DFT results

PBEsol gives In2GaAlO6 (space group R3) (+1% biaxial strain in the (0001) plane) a calculated energy gap of 2.06 eV.

PBE gives CoPd (space group R-3m) (+2.25% uniaxial strain along [0001], other dimensions held) a calculated energy gap of 0.00 eV. Experiment gives unstrained Pd0.5Co0.5 (alloy) a band gap of 0 eV (metallic, no gap).

PBE+D3(BJ)+SOC gives ordered AlP0.5As0.25Sb0.25 (space group Pmm2) (+0.5% uniaxial strain parallel to [100]) a calculated energy gap of 0.64 eV.

vdW-DF-cx predicts that ordered Hf0.5Zr0.5O2 (space group P2_1/c) has a calculated energy gap of 3.75 eV.

revTPSS gives PdCd3 (space group Pm-3m) (uniaxial strain ∥ [001]: +3%, transverse dimensions constant) a calculated energy gap of 0.00 eV.

HSE06@PBE predicts that InGaS3 (space group R3c) (remark: doubtful: the step to a band edge, which was taken from another method's bands, may not hold here) has a calculated energy gap of 0.94 eV. When InGaS3 (P61) is measured, the band gap is 2.73 eV (imaging spectroscopic ellipsometry).

PW91 predicts that VCr2AlO6 (space group R3) (-1% biaxial strain in the (0001) plane) (remark: not the ground state) has a calculated energy gap of 0.19 eV.

HSE06@PBE predicts that Ge8S2Se3Te3 (space group Pmm2) has a calculated energy gap of 0.45 eV.

GW (G0W0 from PBE) gives ordered YIn0.5Al0.5N2 (space group P3m1) a calculated energy gap of 1.84 eV.

PBEsol gives magnesium niobate (space group Cmmm) a calculated energy gap of 2.30 eV. As measured, MgNb2O6 (Pbcn) has an optical gap of 4.2 eV (single crystal, 15 K, optical absorption edge).

HSE06@PBE predicts that Rb2Ca2AsSb (space group P4mm) (+0.5% biaxial strain in the (001) plane) has a calculated energy gap of 2.11 eV.

HSE06@PBE gives Sr3Hf2ZrO9 (space group P4/mmm) ((001) in-plane biaxial strain of +3%) a calculated energy gap of 5.15 eV.

PBE predicts that Hf3Nb3Si2 (space group R32) has a calculated energy gap of 0.00 eV.

HSE06@PBE gives BaSrPdO3 (space group Imm2) (at 6 GPa) a calculated energy gap of 2.15 eV.

revTPSS gives Ge2ZrTiO6 (space group I4mm) a calculated energy gap of 1.44 eV.

AM05 predicts that a sheet of VSnS2Se2 (uniaxial strain εyy = -0.75%, y in-plane and ⊥ shortest lattice vector) has a calculated energy gap of 0.00 eV.

LDA gives AgCrF3 (space group I4/mcm) (magnetic moments reversed on every other (101) plane) a calculated energy gap of 0.00 eV.

r²SCAN+D4 predicts that cubic lanthanum aluminate has a calculated energy gap of 4.03 eV. When LaAlO3 (R-3c) is measured, the band gap is 5.6 eV (single crystal, optical measurement).

HSE06@PBE gives PbCaZr2O6 (space group P4/mmm) a calculated energy gap of 4.32 eV.

PBE gives wurtzite GaN (space group P63mc) a calculated energy gap of 1.71 eV. In experiments on GaN (P63mc), the band gap is 3.39 eV (bulk).

GW (G0W0 from PBE) predicts that PbMgFeH6 (space group F-43m) has a calculated energy gap of 1.26 eV.

PBE0@PBE predicts that ordered Mg0.25Cd0.5Zn0.25Te (space group Cm) ((001) in-plane biaxial strain of +1%) has a calculated energy gap of 2.33 eV.

RPBE gives PbSb2O6-type strontium metaantimonate (space group P-31m) ((0001) in-plane biaxial strain of -2.4%) a calculated energy gap of 2.77 eV. In experiments on unstrained SrSb2O6 (P-31m), the band gap is 5.0 eV (powder, optical).

WC predicts that ordered Mg0.5Zn0.5O (space group P-4m2) ((001) in-plane biaxial strain of +1%) has a calculated energy gap of 1.88 eV. In experiments on Mg0.5Zn0.5O (alloy), the band gap is 4.5 eV (film).

LDA predicts that Ge7Se6Te (space group C2/m) (pressurized to 4.5 GPa) has a calculated energy gap of 0.00 eV.

PBEsol gives PbSnSSe (space group R3m) ((0001) in-plane biaxial strain of +1.6%) a calculated energy gap of 0.00 eV.

LDA predicts that Sn6SeTe5 (space group P2/m) has a calculated energy gap of 0.00 eV.

GFN1-xTB (tight binding) predicts that Ge (space group Ia-3) (+1.5% biaxial strain in the (110) plane) has a calculated energy gap of 0.00 eV.

GLLB-SC gives K2TaVO6 (space group Amm2) ((001) in-plane biaxial strain of -2.25%) a calculated energy gap of 3.74 eV.

LDA predicts that Sn2ZrTiO6 (space group Fm-3m) has a calculated energy gap of 1.66 eV.

HSE06@PBE predicts that ordered GaP0.75As0.25 (space group Amm2) has a calculated energy gap of 2.00 eV. Measurements on GaP0.75As0.25 (alloy, F-43m) find a band gap of 2.12 eV (300 K, indirect, single-crystal epitaxial film, optical measurement).

PBE gives SrTiO3 (space group Amm2) a calculated energy gap of 2.06 eV. Experiment gives SrTiO3 (perovskite, Pm-3m) a band gap of 3.25 eV (ellipsometry).